Simulation summary

TiTeO4 (Cmmm) / PBE (remark: without LO-TO splitting) / top optical phonon 647 cm-1
ordered Hf0.5Zr0.5O2 (I-4m2) / PBEsol (remark: without LO-TO splitting) / top optical phonon 638 cm-1
ordered Mg0.5Hg0.5Se0.5Te0.5 (R3m), -4.5% strain along the [1-100] axis, no transverse cell relaxation / MACE-MPA-0 (machine-learned potential) (remark: without LO-TO splitting) / top optical phonon 244 cm-1
YGa2N3 (Immm) / PET-OMAD-S (machine-learned potential) (remark: without LO-TO splitting) / top optical phonon 565 cm-1
KLaSn2O6 (P4/mmm) / PBEsol (remark: without LO-TO splitting) / top optical phonon 732 cm-1
wurtzite InP (P63mc) / PET-OMAD-S (machine-learned potential) (remark: without LO-TO splitting) / top optical phonon 321 cm-1; vs observed: InP (zinc blende, F-43m): highest zone-centre phonon = 302 cm⁻¹ (confocal micro-Raman)
Ta3NbC4 (Pm-3m), +2.4% biaxial strain in the (001) plane, other dimensions held / SevenNet-l3i5 (machine-learned potential) (remark: without LO-TO splitting) / top optical phonon 519 cm-1
sodium metaniobate (R3m) / revPBE (remark: without LO-TO splitting) / top optical phonon 604 cm-1